First-principles data

At the PBE level, a two-dimensional (2D) nanosheet of TaWS₄ (ε = +4.5% along the shortest lattice translation, zero transverse strain) shows an E_vac − E_F of 5.86 eV.
According to PBE+D3, In₂GeSiO₇ (Cm, #8) (+3.6% isotropic strain within the (001) plane) (remark: doubtful) has a directional harmonic mean hole mass ⟨1/m_h*⟩⁻¹ of 6.914 m_e.
At the r²SCAN level, tantalum(III) nitride (I4₁md, #109) (-1.5% isotropic strain within the (110) plane) shows an E_strain of 12.43 meV/atom and a mean in-plane normal stress in the tension-positive convention of -12.68 GPa.
According to LDA, Mo₄S₅Se₃ (Pm, #6) has a calculated E_g of 0.70 eV.
According to GFN1-xTB (tight binding), zinc-blende GaAs (F-43m) has a compression modulus of 56 GPa. When GaAs (F-43m) is measured, the bulk modulus is 75 GPa (cubic).
According to PBEsol, Au2S (Pn-3m) (remark: without LO-TO splitting) has a highest phonon wavenumber at q = 0 (without LO–TO splitting) of 408 1/cm.
According to PBEsol, Sc₂Ti₂O₇ (C2/m, #12) (+0.75% strain applied along the [100] axis) has a CBM effective mass of 2.75 m_e.
According to PBE, PdNi₆AgIn₄ (Pmm2, #25) has a ΔH_f of -0.02 eV atom⁻¹.
At the LDA level, CoAg (P6̄m2, #187) shows a density of states N(E) averaged over approximately E_F ± 0.2 eV of 1.318 states/eV per atom, a ⟨v_F⟩ of 2.742 10⁵ m/s, a spin polarization ratio near the Fermi energy of -76.03 % and a maximum local spin moment of 1.683 μ_B.
At the LDA level, Cd₂SeTe (P3m1, #156) (-1% isotropic strain within the (112̄0) plane) shows a V/N of 29.9 A^3/atom.
At the PBEsol level, L11 NiCu (-1.2% isotropic strain within the (0001) plane) shows a ⟨v_F⟩ of 3.630 10⁵ m/s, an E_strain of 4.585 meV/atom and a mean in-plane normal stress in the tension-positive convention of -5.277 GPa.
At the PBEsol level, TaV2WSi4 (Pmmm) (at 4 GPa) shows a density of states N(E) averaged over approximately E_F ± 0.2 eV of 0.626 states/eV per atom.
According to SevenNet-0 (machine-learned potential), ScFeTa₂O₈ (Imm2, #44) has a G_VRH of 83.32 GPa and a modulus of elasticity (Hill average) of 217.4 GPa.
At the r²SCAN level, NbTi3O8 (Pmm2) (+3% biaxial strain in the (100) plane) shows a lattice constant a of 3.774 Å, a cell parameter along the b axis of 6.258 Å, a lattice parameter c of 9.215 Å, a ρ of 2.781 g cm⁻³, an average nearest-neighbor distance of 1.892 Å and a shortest O–neighbor distance in the first coordination shell of 1.827 Å.
According to EAM (force field), hcp cobalt metal has a V/N of 11.1 A^3/atom. Experiment gives it a volume of 11.07 Å³/atom (diffraction).
According to MACE-MPA-0 (machine-learned potential), SnSi₄ (Cm, #8) (-1% isotropic strain within the (010) plane) has a V/N of 22.9 A^3/atom.
At the MACE-MPA-0 (machine-learned potential) level, Hf3SnO8 (P-4m2) shows a V/N of 11.4 A^3/atom.
According to PBE, ScMn₆Sn₆ (P6/mmm, #191) (magnetic moments reversed on every other (101̄1) plane) (remark: doubtful: it includes the strain energy of another functional's geometry) has a ΔE vs. FM start of 138.0 meV per Mn atom.
At the PET-OMat-S+D3(BJ) (machine-learned potential) level, beta-indium(II) selenide shows an elastic constant C44 of 9.28 GPa.
According to PBEsol, NaCl-type lanthanum monoantimonide (+1.5% biaxial strain parallel to (001), zero out-of-plane strain) has a ⟨v_F⟩ of 5.931 10⁵ m/s, an E_strain of 7.175 meV/atom and a mean in-plane normal stress in the tension-positive convention of 2.142 GPa.
At the PET-OMat-S (machine-learned potential) level, PbSi₂N₄ (P2₁/m, #11) shows a lowest Γ-point phonon frequency excluding acoustic modes (imaginary reported as negative) of 47.71 1/cm.
At the PBEsol level, Ti₃AlN₄ (P3m1, #156) shows a density of states N(E) averaged over approximately E_F ± 0.2 eV of 0.608 states/eV per atom, a G_VRH of 58.58 GPa, a modulus of elasticity (Hill average) of 160.3 GPa, an elastic constant C11 of 288.0 GPa, an elastic constant C12 of 160.4 GPa and an elastic constant C13 of 169.5 GPa.
According to MACE-MPA-0 (machine-learned potential), RuNiSi₂ (P2₁, #4) has a lowest Γ-point phonon frequency excluding acoustic modes (imaginary reported as negative) of 105.7 1/cm.
According to PBE, L12 PdPt₃ (+1.2% [110]/[001] shear strain) (remark: doubtful) has a ⟨v_F⟩ of 2.761 10⁵ m/s.